Calculated properties

WTaN$_{2}$ in P$\bar{6}$, no. 174 / LDA / E$_{f}$: -1.04 eV atom⁻¹
Ga$_{2}$AlPSb$_{2}$ in I$\bar{4}$m2, no. 119 / PBEsol / hole eff. mass (directional harmonic avg.): 0.114 m0 / G$_{Hill}$: 34.36 GPa / VRH-averaged elastic modulus E: 86.60 GPa / second-order elastic constant C$_{11}$: 112.4 GPa / second-order elastic constant C$_{12}$: 23.05 GPa
BaCaSr4In2O2 in I4/mmm / r2SCAN / mean atomic volume: 28.0 Å3/atom
ZnSiN2 in R3m / PET-OMat-S (machine-learned potential) / compression modulus: 161 GPa
M'-TaLuO$_{4}$ / r2SCAN / lowest q = 0 optical phonon frequency ν$_{opt}$ (minus sign if imaginary): 93.23 cm^-1 / ⟨ε$_{∞}$⟩: 4.403 / mean long-wavelength refractive index: 2.098 [experiment: electronic permittivity = 4.18 (M'-type fergusonite, P2/a, ceramic, 300 K, infrared reflectivity fit)]
Mo$_{3}$V$_{2}$ in R$\bar{3}$m, no. 166 / LDA (VWN) / DOS near E$_{F}$ (about ±0.2 eV): 0.620 states/eV per atom
V$_{2}$PbSrO$_{8}$ in P$\bar{3}$, no. 147 / PBEsol / lowest q = 0 optical phonon frequency ν$_{opt}$ (minus sign if imaginary): -63.95 cm^-1 / ⟨ε$_{∞}$⟩: 4.090 / mean long-wavelength refractive index: 2.022 / n$_{e}$ − n$_{o}$: -0.068
Cs2TaSI5 in I4mm / PBEsol / E$_{f}$: -1.20 eV atom⁻¹
TiZr$_{2}$HfN$_{2}$ in Amm2, no. 38 / r2SCAN / lattice parameter a: 3.222 Å / unit cell dimension b: 7.673 Å / lattice constant c: 7.273 Å / theoretical density: 8.067 g/cm³ / mean nearest-neighbor separation: 2.181 Å / avg. distance from Ti to its 3 NNs: 2.114 Å
AuYC$_{2}$ in Amm2, no. 38 / HISS / theoretical band gap E$_{g}$: 0.00 eV
CsRbNa2Se2 in P4mm / r2SCAN / low-frequency dielectric constant: 8.2
Pt$_{2}$CsFr$_{3}$H$_{4}$ in Amm2, no. 38 / PBEsol+SOC (remark: doubtful: it includes the strain energy of another functional's geometry) / E$_{f}$: -0.23 eV atom⁻¹
NiYGe$_{2}$ in R$\bar{3}$m, no. 166 / r2SCAN / mean atomic volume: 17.7 Å3/atom
HfSe$_{3}$ in P2$_{1}$/m, no. 11, +1.5% shear strain between [100] and [010] / HSE06+D3(BJ) / theoretical smallest valence-to-conduction band gap at the same k-point: 1.021 eV / E$_{strain}$: 0.552 meV atom⁻¹ / σ$_{shear}$: 0.552 GPa
Mg2AgGaTe4 in I-42m, +3% uniaxial strain along [001] / HSE06 / lattice parameter a: 6.367 Å / lattice constant c: 12.85 Å / theoretical density: 4.695 g/cm³ / mean nearest-neighbor separation: 2.706 Å / shortest Mg–X distance (X in the first shell): 2.800 Å / maximum distance from Mg to its first-shell neighbors: 2.800 Å
Bi$_{2}$SrO$_{4}$ in C2/m, no. 12, +1% uniaxial strain along [001] / HSE06+D3(BJ) / mean atomic volume: 17.3 Å3/atom
RbLi2AsBr6 in R-3 / PET-OMat-S (machine-learned potential) / mean atomic volume: 33.6 Å3/atom
ScLuRb$_{2}$S$_{4}$ in P2/m, no. 10 / r2SCAN / hole eff. mass (directional harmonic avg.): 0.527 m0
ZnAsS in Pmn21 / r2SCAN / theoretical band gap E$_{g}$: 0.00 eV
CaGeF6 in Fm-3m, at 4 GPa / SevenNet-l3i5 (machine-learned potential) / mean atomic volume: 16.3 Å3/atom
Al$_{5}$InP$_{3}$Sb$_{3}$ in P3m1, no. 156 / PBEsol (remark: without LO-TO splitting) / ω$_{max}$(Γ): 428 cm^-1
NiTiZr in P4/nmm, no. 129 / r2SCAN / mean atomic volume: 16.4 Å3/atom
GaAlPt$_{2}$Ge$_{2}$ in P$\bar{4}$m2, no. 115 / r2SCAN (remark: doubtful) / DOS near E$_{F}$ (about ±0.4 eV): 0.338 states/eV per atom
Ga$_{5}$N$_{2}$As$_{2}$Sb in R3m, no. 160 / PET-OMAD-S (machine-learned potential) (remark: without LO-TO splitting) / ω$_{max}$(Γ): 590 cm^-1
AgSi in P2$_{1}$/m, no. 11 / r²SCAN+D3(BJ) / DOS near E$_{F}$ (about ±0.2 eV): 0.231 states/eV per atom / average electron speed at the Fermi level: 9.480 10⁵ m/s
RbK2I3 in P-3m1 / r2SCAN / hole eff. mass (directional harmonic avg.): 1.149 m0
GaPt$_{2}$Sr$_{2}$ in C2/m, no. 12 / HISS / theoretical band gap E$_{g}$: 0.00 eV
wurtzite BeTe, at 1 GPa / PBEsol / mean atomic volume: 21.7 Å3/atom
V in Im-3m, +0.75% uniaxial strain along [111] / BLYP / (ρλ)_c: 3.489 10⁻¹⁶ Ω m² / E$_{strain}$: 0.034 meV atom⁻¹ / σ$_{uniaxial}$ (tensile > 0): 0.222 GPa
GeSnS$_{2}$Se$_{2}$ in Cm, no. 8, on the lattice of ZrSnS2Se2 / HSE06+D3(BJ) / theoretical smallest valence-to-conduction band gap at the same k-point: 1.211 eV
As2STeSe in P2/m, No. 10, lattice fixed to that of Sb2STeSe / HSE06 / theoretical band gap E$_{g}$: 0.37 eV
TiS in P$\bar{6}$m2, no. 187 / r2SCAN / lattice parameter a: 3.266 Å / lattice constant c: 3.211 Å / theoretical density: 4.473 g/cm³ / mean nearest-neighbor separation: 2.477 Å [experiment: a = 3.287, c = 3.21 Å (powder); TiS (rhombohedral, high temperature form): density = 4.5 g/cm³]